Computed values

Cd2TeS (P-4m2); r2SCAN meta-GGA; mean κ<sub>lat</sub> (T = 300 K) 4.964 W/m·K; κ<sub>ph</sub>(300 K) perpendicular to the c axis 5.318 W/m·K; phonon thermal conductivity along the c-axis at room temperature 4.256 W/m·K; average κ<sub>L</sub> at room temperature (isotopically pure) 5.055 W/m·K
monoclinic HgMgSe<sub>3</sub>Zn (Cm); r2SCAN meta-GGA (remark: doubtful); mean κ<sub>lat</sub> (T = 300 K) 1.988 W/m·K; average κ<sub>L</sub> at room temperature (isotopically pure) 2.015 W/m·K
tetragonal SiS2 (I-42d); DFT (PBEsol); mean κ<sub>lat</sub> (T = 300 K) 10.48 W/m·K; κ<sub>ph</sub>(300 K) perpendicular to the c axis 9.466 W/m·K; phonon thermal conductivity along the c-axis at room temperature 12.52 W/m·K; average κ<sub>L</sub> at room temperature (isotopically pure) 10.64 W/m·K
hexagonal ordered Mg<sub>0.5</sub>Zn<sub>0.5</sub>O (P-6m2), at 1.5 GPa; PET-OMat-S (machine-learned potential); mean κ<sub>lat</sub> (T = 300 K) 25.75 W/m·K; κ<sub>ph</sub>(300 K) perpendicular to the c axis 20.62 W/m·K; phonon thermal conductivity along the c-axis at room temperature 36.02 W/m·K; average κ<sub>L</sub> at room temperature (isotopically pure) 26.72 W/m·K
GeS2 (P42/nmc); PET-OMAD-S+D3(BJ) (machine-learned potential); mean κ<sub>lat</sub> (T = 300 K) 15.90 W/m·K; κ<sub>ph</sub>(300 K) perpendicular to the c axis 23.27 W/m·K; phonon thermal conductivity along the c-axis at room temperature 1.161 W/m·K; average κ<sub>L</sub> at room temperature (isotopically pure) 16.59 W/m·K
trigonal ordered K<sub>0.5</sub>Na<sub>0.5</sub>ZnAs (P-3m1); r2SCAN meta-GGA; mean κ<sub>lat</sub> (T = 300 K) 3.206 W/m·K; κ<sub>ph</sub>(300 K) perpendicular to the c axis 4.320 W/m·K; phonon thermal conductivity along the c-axis at room temperature 0.979 W/m·K; average κ<sub>L</sub> at room temperature (isotopically pure) 3.248 W/m·K
CaF2 (Fm-3m); PET-OMat-S (machine-learned potential); mean κ<sub>lat</sub> (T = 300 K) 7.207 W/m·K; average κ<sub>L</sub> at room temperature (isotopically pure) 7.233 W/m·K [measured: thermal conductivity = 9.7 W/(m K) (Kodak Irtran 3)]
tetragonal magnesium telluride (P4<sub>2</sub>/mnm), at 4 GPa; PET-OMat-S (machine-learned potential); mean κ<sub>lat</sub> (T = 300 K) 8.392 W/m·K; κ<sub>ph</sub>(300 K) perpendicular to the c axis 8.397 W/m·K; phonon thermal conductivity along the c-axis at room temperature 8.381 W/m·K; average κ<sub>L</sub> at room temperature (isotopically pure) 8.639 W/m·K
rhombohedral CdSe<sub>6</sub>Zn<sub>5</sub> (R3m); PET-OMat-S+D3(BJ) (machine-learned potential); mean κ<sub>lat</sub> (T = 300 K) 5.546 W/m·K; κ<sub>ph</sub>(300 K) perpendicular to the c axis 6.128 W/m·K; phonon thermal conductivity along the c-axis at room temperature 4.381 W/m·K; average κ<sub>L</sub> at room temperature (isotopically pure) 5.696 W/m·K [measured: CdSe6Zn5 (alloy, F-43m): thermal conductivity = 3.946 W/(m K) (295 K, photopyroelectric diffusivity and effusivity)]
gamma-dimagnesium silicate, -1.5% uniaxial strain along [111]; PET-MAD-S 1.6 (machine-learned potential); mean κ<sub>lat</sub> (T = 300 K) 32.48 W/m·K; κ<sub>ph</sub>(300 K) perpendicular to the c axis 31.95 W/m·K; phonon thermal conductivity along the c-axis at room temperature 33.53 W/m·K; average κ<sub>L</sub> at room temperature (isotopically pure) 33.47 W/m·K [measured: unstrained Mg2SiO4 (forsterite, Pnma): thermal conductivity = 5.12 W/(m K) (average over directions), thermal conductivity = 5.15 W/(m K) (295 K), thermal conductivity = 5.573 W/(m K)]
cubic boron antimonide; r2SCAN meta-GGA; mean κ<sub>lat</sub> (T = 300 K) 394.1 W/m·K; average κ<sub>L</sub> at room temperature (isotopically pure) 761.8 W/m·K
cubic niobium iron antimonide (F-43m), -2% biaxial strain in the (001) plane; PET-MAD-S 1.6 (machine-learned potential); mean κ<sub>lat</sub> (T = 300 K) 30.41 W/m·K; κ<sub>ph</sub>(300 K) perpendicular to the c axis 30.73 W/m·K; phonon thermal conductivity along the c-axis at room temperature 29.76 W/m·K; average κ<sub>L</sub> at room temperature (isotopically pure) 30.73 W/m·K [measured: unstrained NbFeSb (F-43m): thermal conductivity = 17 W/(m K) (polycrystal, 295 K), thermal conductivity = 14 W/(m K) (polycrystal, 295 K, laser flash), thermal conductivity = 17.3 W/(m K) (polycrystal, 99% dense, 295 K, less the electrons' part, laser flash)]
tetragonal ordered Zn<sub>0.5</sub>Cd<sub>0.5</sub>Te (P-4m2), 3 + 3 superlattice; DFT (PBEsol); mean κ<sub>lat</sub> (T = 300 K) 4.503 W/m·K; κ<sub>ph</sub>(300 K) perpendicular to the c axis 4.930 W/m·K; phonon thermal conductivity along the c-axis at room temperature 3.649 W/m·K; average κ<sub>L</sub> at room temperature (isotopically pure) 4.589 W/m·K [measured: Zn0.5Cd0.5Te (alloy, F-43m): thermal conductivity = 2.473 W/(m K) (295 K, photopyroelectric diffusivity and effusivity)]
GeSi3 (P3m1), at 8 GPa; PET-MAD-S 1.6 (machine-learned potential); mean κ<sub>lat</sub> (T = 300 K) 91.42 W/m·K; κ<sub>ph</sub>(300 K) perpendicular to the c axis 100.5 W/m·K; phonon thermal conductivity along the c-axis at room temperature 73.32 W/m·K; average κ<sub>L</sub> at room temperature (isotopically pure) 104.5 W/m·K [measured: Si0.75Ge0.25 (alloy, amorphous): thermal conductivity = 0.76 W/(m K) (298 K, sputtered film, out-of-plane)]
tetragonal CuO<sub>4</sub>P (I-4); PET-MAD-S 1.6 (machine-learned potential); mean κ<sub>lat</sub> (T = 300 K) 13.03 W/m·K; κ<sub>ph</sub>(300 K) perpendicular to the c axis 16.42 W/m·K; phonon thermal conductivity along the c-axis at room temperature 6.248 W/m·K; average κ<sub>L</sub> at room temperature (isotopically pure) 13.11 W/m·K
tetragonal magnesium boronitride (P4/mmm), -2% biaxial strain in the (001) plane; PET-MAD-S 1.6 (machine-learned potential); mean κ<sub>lat</sub> (T = 300 K) 21.73 W/m·K; κ<sub>ph</sub>(300 K) perpendicular to the c axis 25.60 W/m·K; phonon thermal conductivity along the c-axis at room temperature 14.00 W/m·K; average κ<sub>L</sub> at room temperature (isotopically pure) 22.68 W/m·K
GaAl2P3 (Imm2), -2% uniaxial strain along [100]; PET-OMat-S+D3(BJ) (machine-learned potential); mean κ<sub>lat</sub> (T = 300 K) 41.11 W/m·K; average κ<sub>L</sub> at room temperature (isotopically pure) 42.05 W/m·K
tetragonal ordered Sr<sub>0.5</sub>Ca<sub>0.5</sub>Te (P4/mmm); PET-OMat-S (machine-learned potential); mean κ<sub>lat</sub> (T = 300 K) 5.481 W/m·K; κ<sub>ph</sub>(300 K) perpendicular to the c axis 5.566 W/m·K; phonon thermal conductivity along the c-axis at room temperature 5.311 W/m·K; average κ<sub>L</sub> at room temperature (isotopically pure) 5.572 W/m·K
tetragonal Ga<sub>2</sub>S<sub>2</sub>Se (I4<sub>1</sub>md); PET-MAD-S 1.6 (machine-learned potential); mean κ<sub>lat</sub> (T = 300 K) 4.586 W/m·K; κ<sub>ph</sub>(300 K) perpendicular to the c axis 4.526 W/m·K; phonon thermal conductivity along the c-axis at room temperature 4.706 W/m·K; average κ<sub>L</sub> at room temperature (isotopically pure) 4.663 W/m·K
tetragonal ordered In<sub>0.5</sub>Ga<sub>0.5</sub>P (P-4m2), 3 + 3 superlattice; PET-OMAD-S (machine-learned potential); mean κ<sub>lat</sub> (T = 300 K) 27.13 W/m·K; κ<sub>ph</sub>(300 K) perpendicular to the c axis 30.80 W/m·K; phonon thermal conductivity along the c-axis at room temperature 19.79 W/m·K; average κ<sub>L</sub> at room temperature (isotopically pure) 27.79 W/m·K
tetragonal ordered Mg<sub>0.8</sub>Zn<sub>0.2</sub>O (I4/m), +0.5% biaxial strain in the (100) plane; r2SCAN meta-GGA; mean κ<sub>lat</sub> (T = 300 K) 18.79 W/m·K; κ<sub>ph</sub>(300 K) perpendicular to the c axis 18.75 W/m·K; phonon thermal conductivity along the c-axis at room temperature 18.88 W/m·K; average κ<sub>L</sub> at room temperature (isotopically pure) 19.37 W/m·K
trigonal ordered Cd<sub>0.25</sub>Zn<sub>0.75</sub>Te (P3m1); PET-MAD-S 1.6 (machine-learned potential); mean κ<sub>lat</sub> (T = 300 K) 7.303 W/m·K; κ<sub>ph</sub>(300 K) perpendicular to the c axis 8.307 W/m·K; phonon thermal conductivity along the c-axis at room temperature 5.296 W/m·K; average κ<sub>L</sub> at room temperature (isotopically pure) 7.517 W/m·K
rhombohedral ordered MgSe<sub>0.5</sub>Te<sub>0.5</sub> (R-3m); r2SCAN meta-GGA (remark: doubtful); mean κ<sub>lat</sub> (T = 300 K) 2.588 W/m·K; κ<sub>ph</sub>(300 K) perpendicular to the c axis 2.490 W/m·K; phonon thermal conductivity along the c-axis at room temperature 2.784 W/m·K; average κ<sub>L</sub> at room temperature (isotopically pure) 2.619 W/m·K
NaGaS2 (P-3m1); DFT (PBEsol) (remark: doubtful: two programs disagree under PBEsol); mean κ<sub>lat</sub> (T = 300 K) 3.149 W/m·K; κ<sub>ph</sub>(300 K) perpendicular to the c axis 3.612 W/m·K; phonon thermal conductivity along the c-axis at room temperature 2.223 W/m·K; average κ<sub>L</sub> at room temperature (isotopically pure) 3.157 W/m·K